Cs$_3$HI$_2$ in #123
functional: PBE+D3
calculated lowest direct bandgap: 2.982 eV

SnC2O6 in C2
functional: SevenNet-0 (machine-learned potential)
remark: without LO-TO splitting
highest-frequency Γ mode without LO–TO splitting: 1092 cm^-1

In$_2$ScAlN$_4$ in #160
functional: PBEsol
electron effective mass: 0.37 m0

CdCl2 in Fm-3m
functional: PBE+D3(BJ)
total (electronic + ionic) dielectric constant: 20.2

GeSnSSe$_3$, 2D form, on the lattice of TiSnSSe3
functional: r2SCAN
remark: doubtful
CBM depth below vacuum: 5.48 eV

Zn$_2$AsI in #160
functional: LDA
calculated band gap E$_g$: 0.31 eV

W$_3$MoS$_4$Te$_4$ in #156, +2% biaxial strain in the (0001) plane, other dimensions held
functional: rev-vdW-DF2
remark: doubtful
strain energy per atom: 10.39 meV per atom

TaMoRu3Co3 in P4mm
functional: PBEsol
heat of formation: -0.11 eV per atom

MgTl$_2$As$_2$ in #166
functional: PET-MAD-S 1.6 (machine-learned potential)
minimum optical phonon frequency ω$_{min}$ at the Γ point (imaginary modes negative): 44.07 cm^-1

GeSi$_2$ in #164, +2% biaxial strain in the (0001) plane
functional: r2SCAN
calculated lowest direct bandgap: 1.075 eV

κ-aluminum(III) oxide, -2.4% biaxial strain in the (010) plane
functional: r2SCAN
a-axis lattice constant: 4.718 angstrom
unit-cell edge length b: 8.477 angstrom
unit-cell edge length c: 8.718 angstrom
ρ: 3.885 g/cm³
average distance from each atom to its closest neighbor: 1.784 angstrom
minimum first-shell distance around Al: 1.728 angstrom
expt.: Al2O3 (Pna21): a = 4.844, b = 8.33, c = 8.955 Å (diffraction, on the paper's own axes); unstrained Al2O3 (κ, Pna21): density = 3.72 g/cm³

BaSrZr$_2$O$_6$ in #25
functional: rigid-ion Morse (force field)
remark: doubtful
minimum optical phonon frequency ω$_{min}$ at the Γ point (imaginary modes negative): 75.73 cm^-1

Y$_2$Sc$_5$InN$_8$ in #21
functional: r2SCAN
heat of formation: -1.83 eV per atom

chromium(II) telluride (CrTe) in #225
functional: HSEsol
magnetic moment: 2.00 μB per atom
expt.: CrTe (P63/mmc): saturation moment per atom = 1.25 μB

HfMoCSi in R3m
functional: r2SCAN
density of electronic states g(E) within roughly 0.2 eV on either side of the Fermi level: 0.274 states/eV per atom
Fermi-surface average of v$_F$: 3.625 10⁵ m/s

elemental sulfur (S) in #12
functional: PBEsol
remark: doubtful: the k-mesh, or the interpolation on it, may be too coarse
density of electronic states g(E) within roughly 0.2 eV on either side of the Fermi level: 0.170 states/eV per atom
Fermi-surface average of v$_F$: 5.798 10⁵ m/s

AuZn in #194
functional: PBE
density of electronic states g(E) within roughly 0.2 eV on either side of the Fermi level: 0.252 states/eV per atom

VTaO$_2$Se$_2$ in #65
functional: PBEsol
remark: doubtful: the average over energy may be far from the value at the Fermi level itself, and can even change the other way
density of electronic states g(E) within roughly 0.4 eV on either side of the Fermi level: 0.525 states/eV per atom

InAl$_3$O$_6$ in #146, +1.5% biaxial strain in the (10-10) plane, other dimensions held
functional: PET-MAD-S 1.6+D3(BJ) (machine-learned potential)
strain energy per atom: 6.478 meV per atom
⟨σ$_∥$⟩ (tension positive): 7.145 GPa

zinc-blende SiGe
functional: r2SCAN
v$_L$ (polycrystal): 6.595 km s⁻¹
aggregate shear-wave velocity V$_S$: 4.047 km s⁻¹
Debye temperature (elastic): 479.8 K

AlB$_2$P$_3$ in #156, +1% uniaxial strain along [0001]
functional: PBE
a-axis lattice constant: 3.409 angstrom
unit-cell edge length c: 8.731 angstrom
ρ: 2.675 g/cm³
average distance from each atom to its closest neighbor: 2.043 angstrom
minimum first-shell distance around Al: 2.247 angstrom
d$_{max}$ from Al to its first coordination shell: 2.411 angstrom

Zr$_2$WTiSi$_4$ in #6
functional: r2SCAN
density of electronic states g(E) within roughly 0.2 eV on either side of the Fermi level: 0.474 states/eV per atom

BiTaCl8 in P2
functional: PBE
electron effective mass: 2.29 m0

molybdenum monocarbide (MoC) in #194
functional: r2SCAN
density of electronic states g(E) within roughly 0.2 eV on either side of the Fermi level: 0.315 states/eV per atom
energy difference ΔE with respect to the P3m1 phase: -175.3 meV per atom

PbSrSb4O12 in P-31m
functional: HSE06@PBE
calculated band gap E$_g$: 3.69 eV

wurtzite mercury(II) telluride
functional: Stillinger-Weber (force field)
mean atomic volume: 33.7 Å³/atom
expt.: HgTe (F-43m): volume = 33.70 Å³/atom (diffraction)

Hf$_4$C$_3$N in #166, +1% biaxial strain in the (0001) plane, other dimensions held
functional: r2SCAN
density of electronic states g(E) within roughly 0.2 eV on either side of the Fermi level: 0.139 states/eV per atom

HgZn$_3$S$_4$ in #156, +0.75% biaxial strain in the (0001) plane
functional: PET-OMat-S (machine-learned potential)
strain energy per atom: 0.872 meV per atom
⟨σ$_∥$⟩ (tension positive): 0.849 GPa

Cu$_4$TiS$_4$ in #121, at 10 GPa
functional: PBEsol
volume change: -8.236 %

potassium metaniobate (KNbO$_3$) in #221, +1.2% uniaxial strain along [111]
functional: r2SCAN
calculated band gap E$_g$: 1.90 eV

TiPb$_2$S$_6$ in #164, +1.5% biaxial strain in the (0001) plane, other dimensions held
functional: PBE0
remark: doubtful: the step to a band edge, which was taken from another method's bands, may not hold here
calculated band gap E$_g$: 1.31 eV

Y$_3$Sc$_2$InN$_6$ in #156, -0.5% biaxial strain in the (0001) plane
functional: PBE
a-axis lattice constant: 3.353 angstrom
unit-cell edge length c: 16.36 angstrom
ρ: 5.792 g/cm³
average distance from each atom to its closest neighbor: 2.351 angstrom
minimum first-shell distance around Y: 2.382 angstrom
d$_{max}$ from Y to its first coordination shell: 2.423 angstrom